First-principles data

CH5NSe2 (Pc), at 4 GPa
functional: HSE06+D3
volume: 11.9 Å³/atom

Li5HF4 (R-3m), +4.5% biaxial strain in the (0001) plane
functional: SG4
volume: 8.7 Å³/atom

CoPd5 (P-6m2), -0.8% biaxial strain in the (0001) plane
functional: r²SCAN+rVV10
volume: 14.2 Å³/atom

beta-HgS (F-43m), -2.4% uniaxial strain along [111]
functional: HSE
volume: 25.7 Å³/atom
expt.: unstrained HgS (F-43m): volume = 25.05 Å³/atom (diffraction)

NaBa4Ta3O12 (Im-3m)
functional: GGA-PBEsol
volume: 14.0 Å³/atom

Ta3RhFe2Al3 (P-62m)
functional: optPBE-vdW
volume: 14.9 Å³/atom

Ni4Au3 (I4/mmm), spins ferromagnetic
functional: GGA-PBEsol
volume: 13.3 Å³/atom

V2ReS6 (Cm), +0.75% uniaxial strain along [010]
functional: r²SCAN+rVV10
volume: 17.1 Å³/atom

ZrTaSe2Te2 (P-3m1), at 0.5 GPa
functional: r²SCAN+rVV10+SOC
volume: 25.9 Å³/atom

Pb2Ta2O7 (C2/m)
functional: SG4
volume: 18.1 Å³/atom

Hf3GeO8 (I-42m)
functional: HSE
volume: 10.8 Å³/atom

PtB (I41/amd)
functional: MACE-MPA-0 (machine-learned potential)
remark: doubtful: it relaxed to a cell whose proportions differ from the given one's by over 8%
volume: 11.2 Å³/atom
expt.: PtB (P63/mmc): volume = 9.91 Å³/atom (diffraction)